DFT results

## Ti4Pt4Pb3Si (Amm2)
r2SCAN results
mean atomic volume: 19.7 Å3/atom

## Po1 Se2 (No. 12)
r2SCAN+rVV10 results
mean atomic volume: 29.1 Å3/atom

## NbAl3 (Pm-3m)
WC results
mean atomic volume: 15.7 Å3/atom

## Ir1 Ru1 W2 (No. 139)
MS-B86bl results
mean atomic volume: 14.7 Å3/atom

## Hf2 Pd1 Sb3 (No. 115)
PBEsol results
mean atomic volume: 21.5 Å3/atom

## Cd3 Mg1 Se1 Te3 (No. 38)
MN15 results
mean atomic volume: 32.6 Å3/atom

## ordered MgS0.8Te0.2 (No. 119), -2% biaxial strain in the (001) plane
SG4 results
mean atomic volume: 24.1 Å3/atom

## Cd2 O4 V1 (No. 12)
MACE-MPA-0 (machine-learned potential) results
mean atomic volume: 14.0 Å3/atom

## As2 Ge1 Pb1 (No. 122)
optB86b-vdW results
mean atomic volume: 26.1 Å3/atom

## Br1 H1 S1 Tl2 (No. 11)
r2SCAN results
mean atomic volume: 27.2 Å3/atom

## Cu3 Pt1 (No. 166)
HSE12s results
mean atomic volume: 13.1 Å3/atom

## SiO2 (Pbca)
r2SCAN results
mean atomic volume: 8.0 Å3/atom
lab value: SiO2 (P3221): volume 12.54 Å³/atom (diffraction)